Calculated properties

Compound, Symmetry, System, Method, Remark, Result, experiment
SrC₂N₂Se₂, "C2/c, #15", using the CaC₂N₂Se₂ cell parameters, DD-RSH-CAM, -, calculated direct band gap 5.461 eV, -
ordered Sc₀.₆Ga₀.₂Al₀.₂N, "R3m, #160", -3% [0001] uniaxial strain, PBEsol, -, calculated direct band gap 2.631 eV, -
Sc2TeSe3, P1, -4.5% biaxial strain in the (010) plane, r2SCAN, -, unit cell dimension a 6.436 Å; unit-cell edge length b 7.014 Å; c-axis length 7.257 Å; crystal density 5.077 g cm⁻³; ⟨dNN⟩ 2.607 Å; shortest Se–neighbor distance in the first coordination shell 2.376 Å, -
RhHfLiSi, "F-43m, #216", -, LDA, -, lowest optical phonon frequency at Γ (imaginary shown as negative) 200.8 1/cm, -
V₂ZrScP₂, "I4mm, #107", -, PET-OMAD-S (machine-learned potential), -, bulk elastic modulus 154 GPa, -
CoNi7, Fm-3m, -, PBEsol+DMFT, -, maximum dynamically screened moment of a d shell in the paramagnetic state 1.409 μ_B; largest equal-time local magnetic moment of any d shell 1.803 μ_B; quasiparticle mass enhancement 2.677, -
ZnAgCl₃, "Cmc2₁, #36", -, vdW-DF2, -, electron effective mass m* 0.36 m_e, -
NaRbS, "P-6m2, #187", -, PBEsol, -, C13 5.38 GPa; C33 30.65 GPa; C44 6.42 GPa; VRH Poisson's ratio 0.302; longitudinal wave velocity of the polycrystalline aggregate 3.555 km/s; transverse acoustic velocity vT in polycrystalline form 1.892 km/s, -
SiGeN₂O, "P1, #1", biaxially strained by +1.5% in the (001) plane, HSE06, without LO-TO splitting, top zone-centre optical mode 965 1/cm, -
monoclinic hafnium(IV) oxide, "P2₁/c, #14", -3.6% [100] uniaxial strain, PBE0, -, calculated direct band gap 6.684 eV, "unstrained HfO2 (monoclinic, P21/c): smallest direct gap = 5.61 eV (powder, 300 K, diffuse reflectance)"
CsIF6, R-3, +1% biaxial strain in the (10-10) plane, HISS, -, calculated direct band gap 5.807 eV, -
sinoite (disilicon dinitride oxide), -, -, r2SCAN, -, "lowest optical phonon frequency at Γ (imaginary shown as negative) 185.0 1/cm; relative permittivity εr (electronic contribution, averaged over directions) 3.194; n∞ (orientational average) 1.787", "refractive index = 1.85 (sinoite, at 589 nm, greatest principal value)"
Ga₂InLuN₄, "P3m1, #156", using the ScInGa₂N₄ cell parameters, PBEsol, -, calculated direct band gap 1.007 eV, -
Ru₂Si₃ (diruthenium trisilicide), "I4/mmm, #139", -, MACE-MPA-0 (machine-learned potential), without LO-TO splitting, top zone-centre optical mode 343 1/cm, -
YLuTi2N2O4, C2, -, r2SCAN, doubtful: the cell and its end members may not have kept one structure, mixing energy relative to YTiNO₂ and LuTiNO₂ in the I212121 structure -0.059 meV per atom, -
Ag₃Au₂, "C2/m, #12", -, MACE-MPA-0 (machine-learned potential), -, lowest optical phonon frequency at Γ (imaginary shown as negative) 69.95 1/cm, -